monoclinic WTiRu$_2$O$_8$ (space group P2/m), ε_[001] = -0.75%, uniaxial | DFT-PBEsol | average volume per atom 10.6 A^3/atom
rhombohedral BiIn$_2$SbTe$_6$ (space group R3m), +2% (001) biaxial strain | PBE+D3(BJ) | average volume per atom 31.8 A^3/atom
TiO$_2$ (anatase), ε_[001] = -0.75%, uniaxial | rev-vdW-DF2 | average volume per atom 11.5 A^3/atom; vs measured: unstrained TiO2 (I41/amd): volume = 11.17 Å³/atom (diffraction)
3R-CuRhO$_2$ | optB88-vdW | average volume per atom 12.1 A^3/atom; vs measured: volume = 11.71 Å³/atom (diffraction)
trigonal In$_3$GaTe$_4$ (space group P3m1) | PBEsol+D3 | average volume per atom 33.0 A^3/atom
SnHgSeTe (space group Pmm2) | rSCAN | average volume per atom 29.2 A^3/atom
rhombohedral AsSbSeTe$_2$ (space group R3m) | DFT (LDA) | average volume per atom 27.4 A^3/atom
trigonal TaWSSe$_3$ (space group P3m1), +1.5% (0001) biaxial strain | PBE+D3(BJ) | average volume per atom 20.5 A^3/atom
zinc-blende GaSb | PBE+D3(BJ) | average volume per atom 28.8 A^3/atom
In4PAs3 (space group R3m) | GFN1-xTB (tight binding) | average volume per atom 27.7 A^3/atom
rutile SnO2 (space group P42/mnm) | DFT (LDA) | average volume per atom 12.2 A^3/atom; vs measured: volume = 11.92 Å³/atom (diffraction)
Zr2Fe3Ge (space group P63/mmc), +2% uniaxial strain along [0001] | SevenNet-0 (machine-learned potential) | average volume per atom 15.1 A^3/atom
tetragonal FePtNi$_6$ (space group P4/mmm) | PET-OMat-S (machine-learned potential) | average volume per atom 11.6 A^3/atom
orthorhombic InAlN$_2$ (space group Pna2$_1$) | PET-OMAD-S+D3(BJ) (machine-learned potential) | average volume per atom 12.5 A^3/atom
w-AlN | PBE+D3(BJ) | average volume per atom 10.5 A^3/atom; vs measured: volume = 10.43 Å³/atom (diffraction)
tetragonal LaScPb (space group I4/mmm) | DFT-r2SCAN | average volume per atom 30.4 A^3/atom
tetragonal TaMo$_2$ (space group I4/mmm) | MACE-MPA-0 (machine-learned potential) | average volume per atom 16.4 A^3/atom
rock-salt AgBr (space group Fm$\bar{3}$m) | DFT-r2SCAN | average volume per atom 24.2 A^3/atom; vs measured: volume = 24.04 Å³/atom (diffraction)
orthorhombic Ge$_3$Pb$_5$O$_8$ (space group Imm2) | SevenNet-0 (machine-learned potential) (remark: doubtful: it relaxed to a cell whose proportions differ from the given one's by over 8%) | average volume per atom 20.8 A^3/atom
tetragonal Th$_3$Si$_2$ (space group P4/mbm), +2% (100) biaxial strain | DFT-r2SCAN | average volume per atom 26.4 A^3/atom; vs measured: unstrained Th3Si2 (P4/mbm): volume = 25.50 Å³/atom (diffraction)
trigonal BaSr$_2$Ti$_3$O$_9$ (space group P$\bar{3}$m1), +1.5% (0001) biaxial strain | DFT-r2SCAN | average volume per atom 12.5 A^3/atom
trigonal InGaP$_2$ (space group P3m1), ε_[1$\bar{1}$00] = -3%, uniaxial | GFN1-xTB (tight binding) | average volume per atom 23.9 A^3/atom
monoclinic Sc$_3$YAl$_2$N$_6$ (space group Cm) | DFT-PBEsol | average volume per atom 13.0 A^3/atom
rhombohedral LuAlO$_3$ (space group R$\bar{3}$c) | revPBE+D3(BJ) | average volume per atom 10.0 A^3/atom